First-principles data

Formula, Symmetry, Case, experimental value, Functional, Remark, V/N [Å^3/atom]
Al3B2Sb5, I-4m2, -, -, HSE06, -, 24
Rb2CuNiCl6, P-3m1, "(0001) biaxial strain, ε = +1%", -, MACE-MPA-0 (machine-learned potential), -, 27
WNb3S7Te, Pm, -, -, rev-vdW-DF2, -, 20
Mn2Fe3Pt2Ni, Pmm2, under 3 GPa, -, PBEsol, not the ground state; doubtful: it relaxed to a cell whose proportions differ from the given one's by over 8%, 12
CrCo8, I4/mmm, -, -, r2SCAN, -, 11
C6H12AgN2O8, P-1, -, -, rVV10, -, 9
Y2Pt6Al, C2/m, "(001) biaxial strain, ε = +0.75%", -, PBEsol, -, 18
TiMo2S8, P-3m1, under 1 GPa, -, rev-vdW-DF2, -, 22
NbSn3S2Se6, P2/m, -, -, r2SCAN+rVV10, -, 25
AlSc6InN8, C2/m, -, -, r2SCAN, -, 11
Fr2ZrH6, P-3m1, -, -, r2SCAN, -, 21
Cu2Ge2PBi3, C2, -, -, r2SCAN, -, 26
MnZnF4, P-1, -, -, PET-OMat-S (machine-learned potential), not the ground state, 13
CaLaNi2Si4, Amm2, -, -, r2SCAN, -, 17
Pb4Sb2S, I4/mmm, -, -, r2SCAN+SOC, -, 34
La2Ir3CuGa4, P-4m2, -, -, r2SCAN, -, 19
HfZrPt12In2, I4/mmm, "(110) biaxial strain, ε = +3%", -, r2SCAN, -, 17
SbN3, R3, -, -, PBEsol, -, 13
Ge4RuP4, P1, -, -, PBEsol, -, 18
HfPdAg, I4mm, -, -, vdW-DF2, -, 19
Co2PtNi, P4/mmm, -, -, EAM (force field), -, 12
V2Nb2Ge3, R-3m, -, -, PBEsol, -, 16
AgGaSe2, P3m1, -, AgGaSe2 (I-42d): volume = 24.42 Å³/atom (diffraction), PET-MAD-S 1.6 (machine-learned potential), -, 22
Mn5Co, Amm2, -, -, MEAM (force field), -, 12
inverse Heusler Fe2CoSi, -, "(001) biaxial strain, ε = +1%", -, PBEsol, -, 11
CuMoO4, Cmcm, +1.6% uniaxial strain along [100], unstrained CuMoO4 (P-1): volume = 11.13 Å³/atom (diffraction), r2SCAN, -, 13
A15 Nb3Sn, Pm-3n, -, volume = 18.42 Å³/atom (diffraction), PBEsol, -, 18
BaLuP2O8, P-3m1, -1% biaxial strain in the (0001) plane, -, r2SCAN, -, 15
MnNi5Ga6, Immm, "(001) biaxial strain, ε = +2%", -, r2SCAN, not the ground state; doubtful: it relaxed to a cell whose proportions differ from the given one's by over 8%, 13
Sc4RuCo, I422, under 8 GPa, -, SevenNet-l3i5 (machine-learned potential), -, 18
Y3ScO6, R-3, -, -, HSE06, -, 14
Fe2CoGe, P4/mmm, -, -, MACE-MPA-0 (machine-learned potential), -, 12